Computed values

Crystal & Space group & System & Theory & Remark & Phonon-limited resistivity at 300 K [μΩ cm] & measured \\
\hline
MoW$_2$ & Cmmm & - & DFT (PBEsol) & - & 6 & - \\
alpha-zirconium & P6$_3$/mmc & - & DFT (PBEsol) & - & 50 & resistivity 42.1 μΩ cm (polycrystal, 293 K, handbook value) \\
Al$_3$Ca$_2$ & Immm & - & r2SCAN meta-GGA & - & 19 & - \\
MgPtV$_6$ & Pm$\bar{3}$ & - & DFT (PBEsol) & doubtful & 146 & - \\
CuPSe & Pmn2$_1$ & - & r2SCAN meta-GGA & - & 26 & - \\
Al$_3$N$_2$As & I$\bar{4}$m2 & - & DFT (PBEsol) & doubtful & 132 & - \\
V$_3$B$_2$ & P4/mbm & - & DFT (PBEsol) & - & 9 & resistivity 19 μΩ cm \\
CaAu2Al & P63/mmc & - & DFT (PBEsol) & - & 14 & - \\
In & I4/mmm & +0.8% uniaxial strain along [110] & r2SCAN meta-GGA & - & 11 & unstrained In (body-centered tetragonal, I4/mmm): resistivity 8 μΩ cm (273 K) \\
Sn$_2$CuAuPd & P3m1 & - & DFT (PBEsol) & - & 23 & - \\
PdRh$_2$Si$_2$ & P4/mbm & - & DFT (PBEsol) & - & 18 & - \\
Sr2PtCu3 & R-3m & on the lattice of Sr2PtPd3 & DFT (PBEsol) & - & 52 & - \\
Ni$_4$BP & P4/mmm & - & r2SCAN meta-GGA & - & 10 & - \\
Ta2Zr3VN6 & P-6m2 & - & r2SCAN meta-GGA & - & 86 & - \\
ScPt2Al & P63/mmc & - & r2SCAN meta-GGA & - & 26 & - \\
In$_2$NAs & P3m1 & ε$_{biax}$ = -1.5% in the (10$\bar{1}$0) plane & r2SCAN meta-GGA & doubtful & 68 & - \\
Ta6CN5 & P-31m & - & DFT (PBEsol) & - & 21 & - \\
YCoAl2 & Cmcm & on the lattice of YPdAl2 & DFT (PBEsol) & - & 41 & - \\
Ti2HfMo2 & R-3m & on the lattice of Ti2TaMo2 & r2SCAN meta-GGA & - & 51 & - \\
barium metal-I & - & - & r2SCAN meta-GGA & - & 25 & resistivity 36 μΩ cm (bcc, 273 K) \\
ScYB$_4$ & Immm & - & r2SCAN meta-GGA & - & 13 & - \\
V$_3$WC$_4$ & Pmm2 & at the lattice parameters of WMo$_3$C$_4$ & DFT (PBEsol) & doubtful & 100 & - \\
AuVHf$_2$ & P4/mmm & - & DFT (PBEsol) & - & 36 & - \\
Zn$_2$CuHf & F$\bar{4}$3m & - & r2SCAN meta-GGA & - & 17 & - \\
SnGaMg$_6$ & P4/mmm & - & r2SCAN meta-GGA & - & 9 & - \\
Sc2MgZn & P4/mmm & - & DFT (PBEsol) & - & 49 & - \\
Al$_5$WTi$_2$ & Pmm2 & - & r2SCAN meta-GGA & - & 40 & - \\
Ti$_2$GeN & P6$_3$/mmc & - & r2SCAN meta-GGA & - & 20 & - \\
PtRhRuNb & Pmmm & at the lattice parameters of MoRuRhPt & DFT (PBEsol) & - & 8 & - \\
Al$_2$CuAg & I$\bar{4}$m2 & - & r2SCAN meta-GGA & - & 9 & - \\
Ti$_2$CAs & P6$_3$/mmc & - & r2SCAN meta-GGA & - & 42 & - \\
GaIr$_2$Sr$_2$Si & P4mm & at the lattice parameters of Sr$_2$Ir$_2$GaGe & DFT (PBEsol) & - & 29 & - \\